| Compound | Symmetry | Case | observed | Method | Remark | Calculated band gap [eV] |
|---|---|---|---|---|---|---|
| Y₂ScRh₃Ni₃In₃ | #44 | +0.5% biaxial strain in the (010) plane | - | HSE12s | - | 0.0 |
| MgSc2Pd3 | P4/mmm | - | - | HISS | doubtful: it relaxed to a cell whose proportions differ from the given one's by over 8% | 0.0 |
| SrZn₂GaGe | #107 | - | - | MS-PBEl | - | 0.0 |
| NbW₄Mo | #12 | +3% uniaxial strain along [010] | - | WC | - | 0.0 |
| ZrRhNiCu | #47 | +3% uniaxial strain along [001] | - | HSE06 | - | 0.0 |
| MgScSi₂ | #123 | on the lattice of MgScGe2 | - | HSE06 | - | 0.0 |
| AlNbO₄ (aluminum niobate) | #14 | on the lattice of ScNbO4 | - | RS-DDH | - | 3.5 |
| BaAg₂SnS₃Se | #1 | - | - | PBEsol0 | - | 1.9 |
| K2NaBi | F-43m | on the lattice of K2NaSb | - | HSE06 | - | 0.7 |
| BaLaFeO₄ | #107 | - | - | optB88-vdW | - | 0.0 |
| SiSn | Pmna | - | - | HISS | - | 0.0 |
| HfCu₂Al | #194 | on the lattice of TiCu2Al | - | HISS | - | 0.0 |
| WTi2TaC4 | R3m | - | - | optB88-vdW | - | 0.0 |
| Heusler MnCo₂Ge | - | -0.8% uniaxial strain along [111] | unstrained MnCo2Ge (L21 Heusler, Fm-3m): band gap = 0 eV (metallic, no gap) | HSE06 | - | 0.0 |
| Hg2Zn4S3Se3 | P3m1 | +1% uniaxial strain along [0001] | - | PBEsol | - | 0.4 |
| Na₂ScO₆Br | #148 | - | - | DD-r2SCANH | - | 4.0 |